DFT results

PBEsol predicts that TaAg2In (P2/m) has a bulk modulus of 129 GPa.
r²SCAN gives Hf5FeS6 (P-31m) (remark: not the ground state; doubtful: the cell and its end members may not have kept one structure) an enthalpy of mixing ΔH_mix from the P63/mmc end members HfS and FeS of -22.31 meV per atom.
HSE06 predicts that Cu2In (Cmcm) has an electronic DOS in a window of about ±0.2 eV centered on the Fermi energy of 0.224 states/eV per atom.
r²SCAN predicts that Al2SbAs (P-4m2) has a mass per unit volume of 3.995 g/cm^3, an average nearest-neighbor distance of 2.536 Å, a mean nearest-neighbour (NN) distance of arsenic for a coordination number of 4 of 2.504 Å and a mean nearest-neighbour (NN) distance of antimony for a coordination number of 4 of 2.634 Å.
LDA predicts that In7SnPb (P312) has a ΔEf of 0.01 eV per atom.
HSE06 predicts that AuAgCu2 (P4/mmm) has a ΔEf of -0.02 eV per atom.
r²SCAN predicts that IrAsSe (P213) has a highest zone-center phonon frequency of the computed cell of 279.2 1/cm.
Experiment gives unstrained InPS4 (I-4) a band gap of 3.44 eV. HSE06 predicts that InPS4 (I-4) (+1% strain applied along the [001] axis) has a theoretical band-gap energy of 3.54 eV.
r²SCAN predicts that Mg2Zr2Li (I4/mmm) has a mass per unit volume of 3.750 g/cm^3, a cell length a of 3.142 Å and an average of the 12 shortest interatomic distances from the Li site of 3.044 Å.
PET-OMat-S (machine-learned potential) gives BeCu2SnTe4 (I-42m) a volume per atom of 27.5 Å3/atom.
r2SCANh gives In3GaP3As (Amm2) a theoretical band-gap energy of 1.33 eV.
MACE-MPA-0 (machine-learned potential) gives Ta3CuZn2 (P4/mmm) (remark: without LO-TO splitting) a highest optical phonon frequency at Γ of 190 1/cm.